First-principles data

Y10O9(O2)6 in P-1 / DFT-HSE06 / computed band gap 5.30 eV
Sr4AsTe2Br in I4/mmm, No. 139 / r2SCAN+rVV10 / shear modulus 22 GPa / Young's modulus 54 GPa
K7Sc2In7O16 in R3m, No. 160 / DFT-r2SCAN / bulk modulus 85 GPa
CaCoPt4AuSn in P4/mmm, No. 123, (1 1 2) face / DFT-r2SCAN / adsorption energy of whole H2O in r2SCAN -0.84 eV
ScW3B4 in Amm2, No. 38 / DFT-r2SCAN / bulk modulus 296 GPa
RbScAl4CTeSe5 in Cm, No. 8, (1 0 -1) face / DFT-r2SCAN / surface energy 0.60 J/m2
Na4MgGa2SnO8 in P2/m, No. 10, (1 2 1) face / r2SCAN+rVV10 / ionization potential 5.35 eV
Ni3GeBi in P-6m2, No. 187, (0001) face / DFT-r2SCAN (remark: on the Ni side of (0001), next to Ni) / barrier to splitting adsorbed H2 in r2SCAN 0.54 eV / transition-state energy for splitting H2 in r2SCAN -0.02 eV / energy of H2's fragments side by side in r2SCAN -0.10 eV
Ni2RhPt in P4/mmm, No. 123 / DFT-r2SCAN / magnetic moment 0.77 μB/atom
YHO in P21/c, No. 14 / PBE0 / formation energy -2.37 eV/atom
LiIrGaAl in F-43m, No. 216 / DFT-HSE06 / computed band gap 0.00 eV
Zn2Ti3O8 in P63mc / DFT-r2SCAN / magnetic moment 0.00 μB/atom
Ba2As7I in P213, No. 198 / DFT-r2SCAN / shear modulus 9 GPa / Young's modulus 24 GPa
Mg2Ni3Pt in Cmcm, No. 63, (0 2 3) face / DFT-r2SCAN / surface energy 1.69 J/m2
Ba5NiBi2 in Pbam, No. 55, (1 0 0) face / RPBE (remark: on (100), next to Ba and Ni) / barrier to splitting gaseous N2 in RPBE 0.34 eV / transition-state energy for splitting N2 in RPBE 0.34 eV / energy of N2's fragments side by side in RPBE -1.85 eV
RbLi2Sc3O6 in P-3m1 / DFT-HSE06 / computed least direct gap 5.78 eV
BaAg2SiO4 in I222, No. 23 / DFT-r2SCAN / density 6.28 g/cm³ / energy above competing phases 64 meV/atom / cohesive energy 4.98 eV/atom
AgCu2TaTe2S2 in Cmm2, No. 35 / DFT-r2SCAN / bulk modulus 33 GPa
CaHf2ZrN4 in R-3m, No. 166, (01-18) face / DFT-r2SCAN / surface energy 1.39 J/m2
BaSi4O9 in P-6c2, No. 188 / PBEsol ΔSCF, scaled to measurement / estimated energy of Ce³⁺'s lowest 4f-5d absorption 3.76 eV
K3Co2TaN4 in P-1 / DFT-PBEsol / bulk modulus 41 GPa
NaGaTe2 in I4/mcm, No. 140 / DD-r2SCANH with spin-orbit coupling / computed band gap 0.95 eV
ScZr2NbN4 in P63/mmc / DFT-r2SCAN / shear modulus 157 GPa / Young's modulus 392 GPa
NbO in Pm-3m, No. 221 / r2SCAN+rVV10 / density 7.28 g/cm³ / energy above competing phases -49 meV/atom / cohesive energy 7.07 eV/atom / states at Fermi level 0.35 per eV per atom [observed: density 7.3 g/cm³ (X-ray), cohesive energy 7.3 eV per atom (heat of atomization of crystalline solid)]